Simulation summary

HSE06 predicts that CuGaSnS$_{4}$ in I$\bar{4}$ has an atomic volume of 22.3 Å^3/atom.

r2SCAN gives Co$_{4}$Ir$_{5}$ in Immm a ρ of 17.15 g cm⁻³, an energy relative to competing phases of 71 meV/atom, a crystal binding energy relative to isolated atoms of 5.99 eV/atom and a DOS at E$_{F}$ of 1.04 per eV per atom.

r2SCAN gives Hf2OsAl3 in P63/mmc an atomic volume of 16.7 Å^3/atom.

HSE06 gives Zn7TlAlGe7As16 in P-4 an atomic volume of 23.2 Å^3/atom.

r2SCAN gives the Sc$_{2}$ZrGe$_{3}$(311) surface in Cmcm a work function Φ of 4.13 eV.

r²SCAN+rVV10 predicts that Sr$_{5}$Ir$_{4}$As$_{4}$Br$_{2}$F$_{4}$ in I4mm has an atomic volume of 19.6 Å^3/atom.

r2SCAN gives KTlSn$_{2}$O$_{3}$ in R3 a formation enthalpy of -1.33 eV/atom.

r2SCAN predicts that ScGaAl2O6 in P21/m has an atomic volume of 10.6 Å^3/atom.

r2SCAN gives the YCu(010) surface in Cmcm a γ$_{surf}$ of 0.98 J m-2.

r2SCAN predicts that NbFeSn in P$\bar{6}$2m has a K$_{0}$ of 142 GPa.

HSE06 gives AgP$_{3}$O$_{8}$ in P$\bar{1}$ a computed E$_{g}$ of 4.47 eV.

r2SCAN gives a hydrogen interstitial in VCrB$_{8}$ in Pmmm a difference in total cell magnetic moment (with minus without one interstitial H atom) of 0.00 μ_B.

PET-MAD corrected by r²SCAN+U, by classical dynamics gives CaCu2O4 in I41/a (remark: from a line fitted to a curved Arrhenius plot) an E$_{a}$ for O diffusion (2% O-site vacancies, DFT-corrected MLIP-MD) of 1.06 eV.

r2SCAN gives Ta$_{3}$V$_{3}$C in Fd$\bar{3}$m a shear modulus of elasticity of 100 GPa and a Young's modulus (Y) of 262 GPa.

HSE06 gives ZnZrS in P4/nmm a formation enthalpy of -0.96 eV/atom.

r²SCAN+rVV10 gives BiTa$_{3}$Nb$_{15}$Sb$_{10}$HTe$_{31}$ in Cm (no spin) an atomic volume of 23.7 Å^3/atom.

r²SCAN+rVV10 predicts that Cs$_{2}$Mg$_{2}$(NH$_{2}$)Br$_{5}$ in Amm2 has a K$_{0}$ of 18 GPa.

r2SCAN gives the In$_{8}$Ga$_{3}$AlAs$_{12}$(33$\bar{1}$) surface in P1 a γ$_{surf}$ of 0.62 J m-2.

r2SCAN gives Ta$_{16}$Os$_{16}$Ir$_{16}$Zn$_{15}$Al in I$\bar{4}$3m a shear modulus of elasticity of 110 GPa and a Young's modulus (Y) of 292 GPa.

r2SCAN gives RuOsSi$_{2}$ in P2$_{1}$ a formation enthalpy of -0.52 eV/atom.

r2SCAN predicts that boron monoarsenide in P6$_{3}$mc has a formation enthalpy of -0.10 eV/atom.

r2SCAN predicts that the Ni$_{3}$Al$_{2}$Si$_{3}$(201) surface in P4/nmm (no spin) has a γ$_{surf}$ of 1.59 J m-2.

r2SCAN gives the CeOsSi(001) surface in P4/nmm a γ$_{surf}$ of 0.55 J m-2.

r2SCAN predicts that the ScTa$_{4}$C$_{4}$(310) surface in I4/m has a work function Φ of 3.61 eV.

r²SCAN+rVV10 gives Ba$_{4}$Sb$_{2}$Te in Pbam a ρ of 4.80 g cm⁻³, an energy relative to competing phases of 157 meV/atom and a crystal binding energy relative to isolated atoms of 3.85 eV/atom.

r2SCAN gives YNiSi2 in Cmcm a net magnetization of 0.00 μ_B/atom.

r2SCAN gives ScTa$_{5}$C$_{6}$ in C2/m an atomic volume of 11.2 Å^3/atom.

r2SCAN gives ordered Hf$_{1.5}$Zr$_{2.5}$N in Ibam a net magnetization of 0.00 μ_B/atom.

r2SCAN predicts that ZrSeS in P$\bar{3}$m1 has a formation enthalpy of -1.68 eV/atom.

G0W0 with spin-orbit coupling gives CdBeS2 in Pna21 a computed E$_{g}$ of 4.06 eV.

r²SCAN+rVV10 gives the (10-17) surface of KBaPdTaO6 in R3m (remark: may be polar) a γ$_{surf}$ of 1.37 J m-2.

r²SCAN+rVV10 gives thulium oxysulfide in P$\bar{3}$m1 an atomic volume of 15.4 Å^3/atom. Experimentally, it has a volume of 15.90 Å³/atom (diffraction).